DFT results

HgIn<sub>4</sub>Sb<sub>4</sub>Se (space group R3m), [11-20] axis strained by +1.6%, remaining dimensions unchanged / r2SCAN / ⟨d<sub>NN</sub>⟩: 2.777 Å / smallest first-neighbour distance of selenium: 2.622 Å / longest Se bond length in the first coordination shell: 2.853 Å
LaAuTe<sub>2</sub> (space group Pnnm) / DD-RSH-CAM / calculated E<sub>gap</sub>: 2.2 eV
CoCu<sub>6</sub> (space group R-3) / PBEsol / transverse wave speed c<sub>T</sub> in a polycrystalline solid: 2.646 km s⁻¹ / Debye temperature from elastic constants: 395.1 K
CSi<sub>5</sub> (space group C222) / PBEsol / average volume per atom: 16 Å³/atom
Cd2Hg2Se3Te (space group P3m1) / PET-MAD-S 1.6 (machine-learned potential) (remark: without LO-TO splitting) / maximum zone-center phonon frequency (no LO-TO splitting): 186 cm-1
KLaSn<sub>2</sub>O<sub>6</sub> (space group P4/mmm), under uniaxial strain of +2.4% in the [100] direction / r2SCAN / average volume per atom: 14 Å³/atom
Ca<sub>3</sub>Zn (space group Cmcm) / r2SCAN / lattice parameter a: 4.050 Å / b-axis length: 13.45 Å / c-axis lattice parameter: 10.11 Å / D<sub>calc</sub>: 2.239 g/cc / ⟨d<sub>NN</sub>⟩: 3.120 Å; vs measured: density 2.2 g/cm³ (Re3B type, X-ray density, X-ray diffraction)
RbPbBi (space group P6<sub>3</sub>mc) / SevenNet-0 (machine-learned potential) (remark: without LO-TO splitting) / maximum zone-center phonon frequency (no LO-TO splitting): 94 cm-1
ordered Sn<sub>0.5</sub>Ge<sub>0.125</sub>Si<sub>0.375</sub> (space group P3m1) / GFN1-xTB (tight binding) / average volume per atom: 27 Å³/atom
Ti<sub>6</sub>Nb<sub>3</sub>FeRu<sub>2</sub> (space group Cmmm), under uniaxial strain of -1.5% in the [100] direction / r2SCAN / longest Ru bond length in the first coordination shell: 2.678 Å / ⟨ε<sub>⊥</sub>⟩: 0.682 %
Na<sub>4</sub>ZnP<sub>2</sub> (space group R-3m) / PBEsol / average volume per atom: 25 Å³/atom
ordered RuSi<sub>0.5</sub>Ge<sub>0.5</sub> (space group Fm-3m) / PET-OMAD-S (machine-learned potential) / configurational energy (P-3m1 ordering taken as zero): 11.13 meV per atom
TaMn2Ga (space group P4/mmm) / WC / calculated E<sub>gap</sub>: 0.0 eV
In7P5As2 (space group I-4m2), +4.5% biaxial strain in the (100) plane / vdW-DF-cx / calculated E<sub>gap</sub>: 0.0 eV
ordered NiGe<sub>1.5</sub>Si<sub>0.5</sub> (space group Aem2), under 6 GPa / LDA / near-Fermi-level density of states (DOS, window half-width ≈ 0.4 eV): 0.342 states/eV per atom
calcium orthogermanate (space group I4/mmm), under 16 GPa / rigid-ion Morse (force field) / average volume per atom: 11 Å³/atom; vs measured: Ca2GeO4 (Pnma) at ambient pressure: volume 14.46 Å³/atom (295 K, diffraction)
RbNaMnH<sub>6</sub> (space group F-43m) / TASK / electron band mass: 0.83 m0
RuAl<sub>2</sub> (space group Fddd), -1% biaxial strain parallel to (001) / r2SCAN / longest Ru bond length in the first coordination shell: 2.691 Å / lattice strain perpendicular to the (001) planes: 0.487 %
AgNi<sub>6</sub>Au (space group P4/mmm) / PET-OMat-S (machine-learned potential) / bulk modulus: 176 GPa
C<sub>2</sub>H<sub>4</sub>FNS (space group P-1), under 2 GPa / rSCAN / calculated minimum direct band gap: 3.223 eV
Ni3Ag3Ga2 (space group Pmmm) / SOGGA11 / heat of formation: -0.1 eV/atom
Ba<sub>2</sub>CaB<sub>6</sub>O<sub>12</sub> (space group R-3) / WC / calculated minimum direct band gap: 5.324 eV
NaB<sub>6</sub>C (space group Amm2), +2% biaxial strain parallel to (001) / HSE06 / calculated E<sub>gap</sub>: 2.3 eV
EuAg2Ga2 (space group I4/mmm) / BEEF-vdW / near-Fermi-level density of states (DOS, window half-width ≈ 0.2 eV): 1.030 states/eV per atom / spin polarization P close to the Fermi level: 38.66 % / maximum local spin moment: 6.619 Bohr magnetons